DFT results

| formula | symmetry | case | theory | computed band gap [eV] | lab value |
|---|---|---|---|---|---|
| Ta3Au2 | I4/mmm | - | HSE03 | 0.00 | - |
| Ag4As2Ba | #136 | (001) surface, 4.3 Å film | vdW-DF2 | 1.17 | - |
| As2K2PbSn | #156 | (11-20) surface, 8.4 Å film | DFT (PBEsol) | 0.57 | - |
| GeN2Sn | #46 | - | evGW0@r²SCAN | 1.31 | - |
| MgBePb2As4 | I-4 | - | HSE06 hybrid DFT | 0.39 | - |
| AuAgSb | F-43m | - | DFT (PBEsol) | 0.00 | - |
| Ca2MgO3 | #164 | - | r2SCAN meta-GGA | 4.60 | - |
| CaMo2O10Pb3 | #25 | - | r²SCAN+rVV10 | 2.34 | - |
| CoTe2 | C2/m | - | HSE06 hybrid DFT | 0.00 | CoTe2 (Pnnm): band gap = 0 eV (a metal, no gap) |
| CrZn4 | #87 | (110) surface, 8.4 Å film | HSE12s | 0.00 | - |
| SrIn2O4 (strontium indium oxide) | #11 | - | HSE06 hybrid DFT | 3.65 | SrIn2O4 (tunnel structure, Pnma): band gap = 3.6 eV |
| MoNb3W2 | #99 | (110) surface, 9.0 Å film | r2SCAN meta-GGA | 0.00 | - |
| GeLaNPd | #129 | - | HISS | 0.00 | - |
| Ag2Sn3Se8 | C2/m | - | DFT-LDA | 0.00 | - |
| MoN2Zn | #194 | (11-20) surface, 7.2 Å film | DFT (PBEsol) | 0.00 | - |
| CoSeCl | C2/m | - | r²SCANh | 2.00 | - |
| Na2ScSbSe3S | Pm | - | DD-r²SCANH | 2.08 | - |
| MoRu2 | - | (0001) film, about 13 Å thick, with Ni for the outermost Ru | vdW-DF3-opt1 | 0.00 | - |
| B2Fe4Nb | #65 | (100) surface, 5.0 Å film | HSE12s | 0.00 | - |
| Br6CdSbTl | #149 | (11-20) surface, 14.3 Å film | HSE06 hybrid DFT | 3.75 | - |
| CaGeIr2Ti | #119 | (100) surface, 8.1 Å film | HSE06 hybrid DFT | 0.00 | - |
| SnPt2STe5 | Cm | - | optB88-vdW | 0.00 | - |
| Hf2ZrVN4 | R3m | - | HSE06 hybrid DFT | 0.00 | - |
| V7Mo2 | C2/m | (100) surface, 9.0 Å film | HSE06 hybrid DFT | 0.00 | - |